DFT results

With DFT (LDA), we obtain for a two-dimensional (2D) nanosheet of zinc oxide (using the NiO cell parameters) an ionization potential of 3.0 eV.

With rev-vdW-DF2, we obtain for S5 Se3 Ti4 [P3m1, trigonal] (P3m1 chemical order, 15% hetero-pairs) a density of states within about 0.4 eV of the Fermi energy of 0.413 states/eV per atom.

With r2SCAN+D3(BJ), we obtain for Mo1 S2 Se2 W1 [Pm, monoclinic] (+3% isotropic strain within the (001) plane) a mean atomic volume of 20 Å3/atom.

With DFT-r2SCAN, we obtain for B1 In1 N1 Sb1 [R3m, rhombohedral] a density of states within about 0.2 eV of the Fermi energy of 0.120 states/eV per atom.

Calculations on a two-dimensional (2D) nanosheet of Se3 Te1 V2 with DFT-PBEsol yield a maximum spin magnetic moment on a single atom of 0.910 μ_B.

In the lab, unstrained TiO2 (rutile, P42/mnm) shows a smallest direct gap of 3.2 eV. With DFT-HSE06, we obtain for rutile titanium dioxide [P4_2/mnm, tetragonal] (-0.75% strain applied along the [001] axis) a calculated direct band gap of 3.414 eV.

With MACE-MPA-0 (machine-learned potential), we obtain for C3 Ge1 Si2 [P6_3mc, hexagonal] (-0.8% isotropic strain within the (11-20) plane) a mean atomic volume of 11 Å3/atom.

Calculations on Ge1 Ni2 Pt2 Si3 [Pm, monoclinic] (-0.8% isotropic strain within the (100) plane) with DFT-PBE yield a longest Ni bond length in the first coordination shell of 2.940 angstrom and a (100) out-of-plane strain of 0.709 %.

Calculations on Bi2 Pb1 Pt4 Sb1 [Pmm2, orthorhombic] with SevenNet-l3i5 (machine-learned potential) (remark: without LO-TO splitting) yield a highest-frequency Γ mode without LO–TO splitting of 163 cm^-1.

With SevenNet-l3i5 (machine-learned potential), we obtain for LiInSnO4 [Pmc21] (remark: without LO-TO splitting) a highest-frequency Γ mode without LO–TO splitting of 649 cm^-1.

Calculations on C4 Hf1 Si3 [P3m1, trigonal] (at 15 GPa) with DFT-r2SCAN yield a (V − V_0)/V_0 of -6.441 %.

Calculations on Al2 Ga3 In1 N6 [Cm, monoclinic] with DFT-PBE yield a CBM effective mass of 0.19 m0.

As measured, unstrained LaScO3 (Pnma) has a band gap of 6.0 eV (onset of optical conductivity). With DFT-PBE, we obtain for lanthanum scandate [P3m1, trigonal] (using the GdScO3 cell parameters) a calculated bandgap of 3.7 eV.

With DFT-r2SCAN, we obtain for TiIr4Al [F-43m] a mean atomic volume of 16 Å3/atom.

With MACE-MPA-0 (machine-learned potential), we obtain for Al2 Ge1 O6 Zn1 [I4/m, tetragonal] a mean atomic volume of 12 Å3/atom.

Calculations on Al3 In1 Pd2 [Fmm2, orthorhombic] with MACE-MPA-0 (machine-learned potential) yield a mean atomic volume of 17 Å3/atom.

With PBE+U, we obtain for Mn1 O4 V1 [Pmn2_1, orthorhombic] (applied [100]–[001] shear of +6.75%) a maximum spin magnetic moment on a single atom of 3.178 μ_B.

With PET-OMat-S (machine-learned potential), we obtain for RuNiSi [F-43m] a stiffness matrix element C11 of 194.0 GPa, a stiffness matrix element C12 of 181.7 GPa and a stiffness matrix element C44 of -3.76 GPa.

With DFT-PBEsol, we obtain for a two-dimensional (2D) nanosheet of Cl1 Co1 I1 a density of states within about 0.2 eV of the Fermi energy of 1.797 states/eV per atom, a degree of spin polarisation around E_F of -67.45 % and a maximum spin magnetic moment on a single atom of 2.146 μ_B.

Calculations on Hf3 Se10 Zr2 [P-3m1, trigonal] with HSE06@PBE yield a calculated direct band gap of 2.020 eV.

Calculations on Ca4PBiO [I4mm] (+0.5% biaxial strain in the (100) plane) with DFT-PBE yield a lowest zone-centre optic mode frequency (negative when imaginary) of 76.19 cm^-1.

Calculations on F2 H2 Li1 Lu1 [R3m, rhombohedral] (at 8 GPa) with PBE0@PBE yield a calculated direct band gap of 5.937 eV.

With DFT-PBEsol, we obtain for Cd4SeS3 [P-43m] a G_Hill of 16.82 GPa, a Young's modulus (Voigt–Reuss–Hill average) of 46.08 GPa, a stiffness matrix element C11 of 71.51 GPa, a stiffness matrix element C12 of 52.67 GPa and a stiffness matrix element C44 of 24.80 GPa.

As measured, ZrSiO4 (I41/amd) has a volume of 10.86 Å³/atom (diffraction). Calculations on ZrSiO4 [P4/mmm] with rigid-ion Morse (force field) yield a mean atomic volume of 10 Å3/atom.

With MACE-MPA-0 (machine-learned potential), we obtain for Cd2 Mg1 O6 Zn3 [Cm, monoclinic] (+3% strain applied along the [001] axis) an E_strain of 3.029 meV per atom and a uniaxial stress σ (positive in tension) of 2.417 GPa.

Calculations on As2 Cl2 Fe1 Nb1 [P-6m2, hexagonal] (+1% isotropic strain within the (0001) plane) with PBE+D3(BJ) yield a calculated bandgap of 0.0 eV.

With DFT-PBE, we obtain for C1 Mn1 Mo1 N1 [P-6m2, hexagonal] (applied [0001]–[1-100] shear of +1.12%) a density of states within about 0.2 eV of the Fermi energy of 0.649 states/eV per atom, a degree of spin polarisation around E_F of -9.90 % and a maximum spin magnetic moment on a single atom of 2.390 μ_B.

Calculations on As1 Cl1 V1 [Amm2, orthorhombic] with PBE+D3(BJ) yield a longest Cl bond length in the first coordination shell of 2.387 angstrom.

Calculations on Ag2 Cu1 Sn1 [P3m1, trigonal] (at 8 GPa) with DFT-r2SCAN yield a mean atomic volume of 17 Å3/atom.

With PET-OMAD-S (machine-learned potential), we obtain for Al1 As1 P1 Tl1 [Pmm2, orthorhombic] a heat of formation of -0.1 eV per atom.

Calculations on a sheet of Sb2SeTe2 (-1.5% biaxial strain in its plane) with PET-OMat-S (machine-learned potential) (remark: without LO-TO splitting) yield a highest-frequency Γ mode without LO–TO splitting of 182 cm^-1.

With DFT (LDA), we obtain for Ge2 Si2 Ti1 Zr1 [F222, orthorhombic] a density of states within about 0.2 eV of the Fermi energy of 0.351 states/eV per atom.